compound	space group	case	method	volume per atom [Å3/atom]	lab value
Sb2S3 (antimony(III) sulfide)	C2/m	-	PBE+D3(BJ)	23.8	Sb2S3 (Pnma): volume = 24.25 Å³/atom (diffraction)
CsTlCl3 (cesium thallium trichloride)	Fm-3m	(001) plane strained biaxially by -3%	SevenNet-l3i5 (machine-learned potential)	34.9	-
CoNiAl2	P4/mmm	at 6 GPa	DFT (PBE)	11.4	-
Pb4Te3Se	Pm-3m	-	DFT (PBE)	34.1	-
Al3PAs2	I-4m2	ε_[001] = +2.4%, uniaxial	DFT (PBE)	22.8	-
In4Ga2PAs5	C2	-0.75% biaxial strain in the (001) plane	SevenNet-0 (machine-learned potential)	26.8	-
Hf5S6Se4	P3m1	(0001) plane strained biaxially by +1%	PBE+D3(BJ)	23.0	-
alpha-WB	I41/amd	-2% biaxial strain in the (001) plane	MACE-MPA-0 (machine-learned potential)	10.3	unstrained WB (I41/amd): volume = 10.27 Å³/atom (diffraction)
Ruddlesden–Popper Li2SrNb2O7	I4/mmm	-	MACE-MPA-0 (machine-learned potential)	12.4	volume = 11.76 Å³/atom (diffraction)
TaRuCoAl	P4mm	(001) plane strained biaxially by +1.5%	DFT (PBE)	14.2	-
rutile GeO2	P42/mnm	-	DFT (PBE)	9.8	volume = 9.22 Å³/atom (diffraction)
HfSnO4	P4/mmm	at p = 12 GPa	DFT (r2SCAN)	10.3	-
CrMoO6	P4mm	-	DFT (PBEsol)	13.4	-
Ti6O	P-31m	-	GFN1-xTB (tight binding)	15.8	volume = 15.43 Å³/atom (diffraction)
TiSnS4	P-3m1	-	r²SCAN+rVV10	21.3	-
SnBi2Te4	I-4m2	-	MACE-MPA-0 (machine-learned potential)	35.7	-
Fe3CoPtNi	P3m1	-	EAM (force field)	11.5	-
ZrTaGe2Si2	C2	-	DFT (PBE)	16.5	-
half-Heusler LuNiSb	-	(111) plane strained biaxially by +3.6%	DFT (PBEsol)	20.7	unstrained LuNiSb (F-43m): volume = 20.04 Å³/atom (diffraction)
TaSnSe4	P-3m1	-	PBE+D3(BJ)	23.3	-
Sr2Zr7O16	R-3	-	MACE-MPA-0 (machine-learned potential)	13.2	-
Fe3PtB4	Pm	-	DFT (PBEsol)	8.4	-
HoNi2Sb2	P4/nmm	-	DFT (PBE)	19.4	-
Zn2SSe	P3m1	(11-20) plane strained biaxially by +2%	PET-OMat-S (machine-learned potential)	22.5	-